Calculated properties

SnMoS2Se2 [P3m1, #156], -0.8% (0001) biaxial strain; PBE+D3(BJ) (remark: doubtful); lattice constant c: 12.25 Å; strain normal to the (0001) plane: 0.568 %
rock-salt SnSe; MS2; volume: 26.6 Å³/atom; vs measured: volume 27.27 Å³/atom (diffraction)
Pb2TiVO6 [P4/mmm]; LDA+U; net magnetic moment: 0.10 μB/atom
ScInGa2O6 [P3m1], +1% biaxial strain in the (0001) plane; PET-OMat-S+D3(BJ) (machine-learned potential); volume: 11.9 Å³/atom
BaSrHfTiO6 [I-4, #82]; DFT (r2SCAN) (remark: doubtful: it includes the strain energy of another functional's geometry); formation energy: -3.57 eV/atom
BiInSe3, sheet; DFT (r2SCAN); mean in-plane Young's modulus of the sheet: 71.30 N/m
Ga3P2N [Cmc21], +2.4% uniaxial strain along [001]; DFT (PBEsol) (remark: doubtful); mean electron effective mass: 0.12 m_e
Ga2NP [R3m]; LAK; density of states within about 0.2 eV of the Fermi level: 0.041 states/eV per atom
cubic BAs; DFT (LDA); hole mass (harmonic mean over directions): 0.233 m_e
cubic perovskite CsCaCl3 [Pm-3m], +3% biaxial strain in the (110) plane; GW (G0W0 from PBE); calculated smallest direct gap: 7.859 eV
MgSc2Si2O8 [P-3c1, #165]; MACE-MPA-0 (machine-learned potential); bulk modulus: 96 GPa
AgNbO3 [R-3]; DFT (r2SCAN); volume: 13.5 Å³/atom; vs measured: AgNbO3 (Pbcm): volume 12.15 Å³/atom (292 K, diffraction)